First-principles data

- Pb2SnTiO6 in P4/mmm: DFT-PBE calculated direct band gap 1.863 eV
- IrRuTi2O8 in Cmm2: DFT-PBE cell parameter a 6.589 Å, unit-cell parameter b 6.591 Å, lattice parameter c 5.965 Å, mass density 6.628 g cm⁻³, average nearest-neighbour interatomic distance 1.953 Å, minimum first-shell coordination distance d_min of Ti 1.929 Å
- CdMgSSe in Pmm2, ε_biax = -3% in the (001) plane, all other strains zero: PET-OMAD-S (machine-learned potential) energy relative to the unstrained structure 17.10 meV/atom, mean in-plane stress σ_∥ (positive = tensile) -3.851 GPa
- Ge2Y2Te5 in P-3m1: rVV10 (remark: without LO-TO splitting) highest-frequency Γ mode without LO–TO splitting 181 cm⁻¹
- Fe2CdF8 in I422: PBE+U formation energy per atom -2.42 eV/atom
- Cd2SSe in R3m, (0001)-plane biaxial strain: -1%: DFT-PBEsol energy relative to the unstrained structure 1.782 meV/atom, mean in-plane stress σ_∥ (positive = tensile) -0.940 GPa
- Zn4GeSiO8 in I-4, uniaxial strain ∥ [100]: +4.5%, transverse dimensions constant: DFT-PBEsol calculated direct band gap 2.189 eV
- A15 PbNb3 in Pm-3n: PW91 electronic density of states near the Fermi level (within about 0.2 eV) 1.367 states/eV per atom
- WMoGe2Si2 in Cm, -1% biaxial strain in the (001) plane: DFT-PBEsol maximum distance from W to its first-shell neighbors 2.710 Å, lattice strain perpendicular to the (001) planes 0.362 %
- Sn2NiCu3Ag2 in Pm, +2% strain applied along the [001] axis: DFT-PBEsol maximum distance from Ag to its first-shell neighbors 3.061 Å, mean transverse strain ε_trans -0.816 %
- Cd2PbSSe2 in P-3m1: PET-OMAD-S (machine-learned potential) atomic volume 23.3 Å^3/atom
- Pd2GeSi in Pmn2_1: DFT-PBEsol electronic density of states near the Fermi level (within about 0.2 eV) 0.245 states/eV per atom
- AlAgPtCo in P4mm: SCAN magnetization M 0.40 Bohr magnetons per atom
- Ta2PtS4Se2, sheet: DFT-PBEsol average nearest-neighbour interatomic distance 2.422 Å, out-of-plane distance between the outermost atoms 3.825 Å, cell parameter a 3.267 Å, unit-cell parameter b 18.20 Å, avg. NN distance at the Pt site (4 neighbors) 2.360 Å
- SnGe3O8 in Cmmm, +2.4% strain applied along the [010] axis: DFT-PBEsol cell parameter a 6.369 Å, unit-cell parameter b 6.583 Å, lattice parameter c 5.909 Å, mass density 6.228 g cm⁻³, average nearest-neighbour interatomic distance 1.912 Å, minimum first-shell coordination distance d_min of Ge 1.878 Å
- 3C-SiC in F-43m: DFT-r2SCAN calculated direct band gap 5.061 eV; vs measured: smallest direct gap 6.0 eV (3C, 298 K)
- scandium(III) selenide in Pnma, (100)-plane biaxial strain: +1%: DFT-PBE (remark: doubtful: the gap is so narrow that the bands may be inverted) orientationally averaged effective hole mass (harmonic average) 0.526 mₑ
- cubic perovskite SRO: MACE-MPA-0 (machine-learned potential) formation energy per atom -1.89 eV/atom
- Nb2CSb MAX phase: WC electronic density of states near the Fermi level (within about 0.2 eV) 0.557 states/eV per atom
- Cd2CaBaSi2 in Pmm2: RPBE electronic density of states near the Fermi level (within about 0.2 eV) 0.372 states/eV per atom
- HfSSe in P-6m2: PBE+D3(BJ) mass density 7.043 g cm⁻³, average nearest-neighbour interatomic distance 2.625 Å, cell parameter a 3.571 Å, lattice parameter c 12.36 Å, avg. NN distance at the Hf site (6 neighbors) 2.625 Å
- GaScY2N4 in I4/mmm: DFT-PBE formation energy per atom -1.15 eV/atom
- YBa2Cu3O7 in Pmmm, -1% uniaxial strain along [100]: PET-MAD-S 1.6 (machine-learned potential) atomic volume 13.2 Å^3/atom; vs measured: unstrained YBa2Cu3O7 (Pmmm): volume 13.33 Å³/atom (diffraction)
- GaAlCo2Ag2O6 in Pmm2, non-spin-polarized: DFT-PBE cell parameter a 3.294 Å, unit-cell parameter b 3.811 Å, lattice parameter c 10.94 Å, mass density 6.366 g cm⁻³, average nearest-neighbour interatomic distance 1.989 Å